Calculated properties

HfSiO4 in I-4m2 by GGA-PBEsol → average volume per atom 11.2 Å3/atom [experimental value: HfSiO4 (I41/amd): volume = 10.73 Å³/atom (diffraction)]
Ge3Sc2Se3Te3 in C2/m, monoclinic by GGA-PBEsol → ΔE_f -0.69 eV atom⁻¹
Nb3Fe2CoB in Fd-3m, cubic by GGA-PBE → largest on-site spin moment 1.930 Bohr magnetons
Pd2GeSi in P21/m, monoclinic, +2.4% biaxial strain in the (001) plane by optB88-vdW → calculated band-gap energy 0.00 eV